{"compound": "Na3Yb2(BO3)3", "space_group": "#38", "method": "HSE06", "calculated smallest valence-to-conduction band separation at the same k-point [eV]": 4.02}
{"compound": "Cu2CrSe4", "space_group": "I-42m", "method": "GW (G0W0 from HSE06)", "calculated smallest valence-to-conduction band separation at the same k-point [eV]": 1.06, "quasiparticle residue at the top of the valence band": 0.74, "QP renormalization factor Z_CBM": 0.69, "calculated E_g^dir (with SOC) [eV]": 1.05}
{"compound": "C9H9ClO", "space_group": "Fdd2", "method": "HSE06", "calculated smallest valence-to-conduction band separation at the same k-point [eV]": 4.14, "calculated E_g (with SOC) [eV]": 4.14}
{"compound": "AuAsTe2", "space_group": "#3", "method": "r2SCAN+rVV10", "calculated smallest valence-to-conduction band separation at the same k-point [eV]": 0.78, "calculated E_g (with SOC) [eV]": 0.58}
{"compound": "hafnium trisulphide", "space_group": "#63", "method": "GW (G0W0 from r2SCAN)", "calculated smallest valence-to-conduction band separation at the same k-point [eV]": 2.19, "quasiparticle residue at the top of the valence band": 0.77, "QP renormalization factor Z_CBM": 0.79, "calculated E_g (with SOC) [eV]": 2.19, "calculated E_g^dir (with SOC) [eV]": 2.19, "lab value": "HfS3 (ZrSe3 type, P21/m): optical gap 2.8 eV (optical absorption); HfS3 (monoclinic ZrSe3-type, P21/m): smallest direct gap 2.3 eV (nanostructure, UV-vis-NIR absorption)"}
{"compound": "Li2Ca2BiSb", "space_group": "P-6m2", "method": "HSE06", "calculated smallest valence-to-conduction band separation at the same k-point [eV]": 1.55, "calculated E_g (with SOC) [eV]": 0.45, "calculated E_g^dir (with SOC) [eV]": 1.21}
{"compound": "Ca3PbPo4", "space_group": "#47", "method": "HSE06", "calculated smallest valence-to-conduction band separation at the same k-point [eV]": 1.68, "calculated E_g (with SOC) [eV]": 0.82, "calculated E_g^dir (with SOC) [eV]": 1.17}
{"compound": "C12H15Cl3", "space_group": "#2", "method": "r2SCAN+rVV10", "calculated smallest valence-to-conduction band separation at the same k-point [eV]": 3.65}
{"compound": "Zn2Fe3VO8", "space_group": "C2/m", "method": "HSE06", "calculated smallest valence-to-conduction band separation at the same k-point [eV]": 2.01}
{"compound": "C9H20ClO3PV", "space_group": "#2", "method": "r2SCAN+rVV10", "calculated smallest valence-to-conduction band separation at the same k-point [eV]": 2.46}
{"compound": "KEu(SeO3)2", "space_group": "C2/c", "method": "HSE06", "calculated smallest valence-to-conduction band separation at the same k-point [eV]": 2.43}
{"compound": "Y4Ti3GeO14", "space_group": "#166", "method": "HSE06", "calculated smallest valence-to-conduction band separation at the same k-point [eV]": 4.70, "calculated E_g (with SOC) [eV]": 4.49}